Simulation summary

compound  space group  case  theory  remark  result  measured
LiH₂OCl  Cmcm  -  PBEsol  -  a 7.559 Å; b-axis length 7.551 Å; unit-cell edge length c 7.515 Å; theoretical density 1.871 g/cm³; average nearest-neighbor distance 1.421 Å  a = 7.583, b = 7.681, c = 7.623 Å (diffraction, on the paper's own axes); LiH2OCl (tetragonal, P42/nmc): density = 1.78 g/cm³
Sn₂GeTe₃  P-3m1  +5.4% shear strain between [1-100] and [11-20]  HSE06  -  calculated electronic band gap 0.0 eV  -
Sc₂ZnSnO₆  P-6m2  -  MACE-MPA-0+D3(BJ) (machine-learned potential)  -  formation energy per atom -2.6 eV/atom  -
SnSi5  P3m1  +2.4% biaxial strain in the (0001) plane  GFN1-xTB (tight binding)  -  strain energy 11.84 meV per atom; mean in-plane stress (negative in compression) 3.227 GPa  -
FePtNi  P3m1  -  PBEsol  -  calculated electronic band gap 0.0 eV  -
SbGa2PAs2  Imm2  -  WC  doubtful: it includes the strain energy of another functional's geometry  formation energy per atom 0.0 eV/atom  -
Nb2ZrGeO8  Pmm2  -  PET-OMat-S (machine-learned potential)  -  volume 11 Å³ per atom  -
ScNbO₄  P-4m2  -  SevenNet-0 (machine-learned potential)  -  volume 11 Å³ per atom  -
IrNiGe2  Pmn21  +1% biaxial strain in the (001) plane  PBE  -  strain energy 2.210 meV per atom; mean in-plane stress (negative in compression) 2.277 GPa  -
B4 MgS  -  -  PBEsol  -  conduction-band effective mass 0.25 mₑ  -
AuCuSn₂  Pnnm  -  PBE  -  volume 22 Å³ per atom  -
ScZnAlO₄  R3m  -0.75% biaxial strain in the (0001) plane  rigid-ion Morse (force field)  -  volume 11 Å³ per atom  -